DFT results

## orthorhombic AlIn₄As₂P₃ in Imm2
GGA-PBEsol results
remark: without LO-TO splitting
highest Γ-point phonon frequency: 383 cm⁻¹

## orthorhombic AlGaAsSb in Pmc2₁
PET-OMAD-S (machine-learned potential) results
remark: without LO-TO splitting
highest Γ-point phonon frequency: 341 cm⁻¹

## Zn4SSeTe2 in Cm
Stillinger-Weber (force field) results
remark: without LO-TO splitting
highest Γ-point phonon frequency: 408 cm⁻¹

## trigonal VMgCaI₆ in P312, under biaxial strain of +2% in the (0001) plane
rVV10 results
remark: without LO-TO splitting
highest Γ-point phonon frequency: 207 cm⁻¹

## tetragonal AlCuI₄ in I-4
DFT-LDA results
remark: without LO-TO splitting
highest Γ-point phonon frequency: 327 cm⁻¹

## wurtzite AlSb in P63mc, -1.5% biaxial strain in the (0001) plane
GGA-PBEsol results
remark: without LO-TO splitting
highest Γ-point phonon frequency: 325 cm⁻¹
experiment: unstrained AlSb (F-43m): highest zone-centre phonon = 319 cm⁻¹ (infrared reststrahlen reflectivity)

## FrLi3S2 in P-3m1
GGA-PBEsol results
remark: without LO-TO splitting
highest Γ-point phonon frequency: 666 cm⁻¹

## rhombohedral HfTeH₂ in R3m
PBEsol+D3(BJ)+SOC results
remark: without LO-TO splitting
highest Γ-point phonon frequency: 1339 cm⁻¹

## CsFeF6 in R-3m
MACE-MPA-0 (machine-learned potential) results
remark: doubtful: it relaxed to a cell whose proportions differ from the given one's by over 8%; without LO-TO splitting
highest Γ-point phonon frequency: 518 cm⁻¹

## tetragonal PdNiZr₄ in I422
r²SCAN results
remark: without LO-TO splitting
highest Γ-point phonon frequency: 223 cm⁻¹

## ilmenite zinc metastannate
GGA-PBEsol results
remark: without LO-TO splitting
highest Γ-point phonon frequency: 607 cm⁻¹

## K5AuO2S in P4/mmm
r²SCAN results
remark: without LO-TO splitting
highest Γ-point phonon frequency: 614 cm⁻¹

## L12 TiPd3 in Pm-3m, -1% biaxial strain in the (001) plane
GGA-PBEsol results
remark: without LO-TO splitting
highest Γ-point phonon frequency: 227 cm⁻¹

## Mo2SSe2Te in Pm, +1% biaxial strain in the (001) plane
rVV10 results
remark: without LO-TO splitting
highest Γ-point phonon frequency: 370 cm⁻¹

## monoclinic NbLaBa₂O₆ in C2/m, -2% axial strain in the [100] direction
LC-ωPBE results
remark: without LO-TO splitting
highest Γ-point phonon frequency: 811 cm⁻¹

## rhombohedral Be₂HgS₂Se in R3m
PET-OMAD-S (machine-learned potential) results
remark: without LO-TO splitting
highest Γ-point phonon frequency: 584 cm⁻¹